formula, symmetry, system, functional, result, experiment
MgLa2GeO6, "P4/mmm, tetragonal", -, MACE-MPA-0 (machine-learned potential), elastic constant C44 82.11 GPa, -
cubic CdS, "F-43m, cubic", -, revPBE+D3, calculated smallest direct gap 1.446 eV, "band gap 2.42 eV (sphalerite, 298 K)"
MgCd2O3, "P-3m1, trigonal", "(0001) biaxial strain, ε∥ = +2%, ε⊥ = 0", HSE06@PBE, calculated smallest direct gap 1.751 eV, -
Ti3GeO8, "P2, monoclinic", -, MACE-MPA-0 (machine-learned potential), volume 10.3 Å³ per atom, -
W3NbS7Se, P3m1, -, PBE+D3(BJ), volume 18.0 Å³ per atom, -
cubic CsGeCl3, Pm-3m, -, MS2, hole mass (harmonic mean over directions) 0.098 m_e; shear modulus (Hill average) 12.26 GPa; Young's modulus (Hill average) 31.48 GPa; elastic constant C11 51.01 GPa; elastic constant C12 10.98 GPa, -
W2MoSi6, "C222, orthorhombic", +2% isotropic strain within the (001) plane, PET-OMat-S (machine-learned potential), volume 13.9 Å³ per atom, -
SnGeTi4O12, "C2, monoclinic", -, vdW-DF-cx, energy of formation -2.56 eV per atom, -
anatase (TiO2), -, -2% isotropic strain within the (110) plane, Buckingham (force field), volume 11.1 Å³ per atom, unstrained TiO2 (I41/amd): volume 12.01 Å³/atom (diffraction)
Pd, "Fm-3m, cubic", -, revTPSS, volume 14.6 Å³ per atom, volume 14.71 Å³/atom (diffraction)
SbFeO3, "R3c, rhombohedral", "collinear AFM, moments changing sign from one (0001) plane to the next", DFT (r2SCAN), calculated smallest direct gap 1.572 eV, -
CuAu-ordered GaP0.5As0.5, -, -1% isotropic strain within the (100) plane, PET-OMAD-S (machine-learned potential), volume 21.1 Å³ per atom, -